DFT results

formula & space group & system & functional & result & experiment \\
\hline
B20 RuGe & - & - & DFT-HSE06 & calculated minimum direct band gap 0.723 eV & band gap 0.15 eV (B20 cubic, ceramic, electrical resistivity) \\
Cd$_{4}$Zn$_{2}$SeTe$_{5}$ & P3m1 & biaxial ε$_{∥}$ = +1.5%, (0001) plane & CHGNet 0.3.0 (machine-learned potential) & atomic volume 33.1 Å³/atom & - \\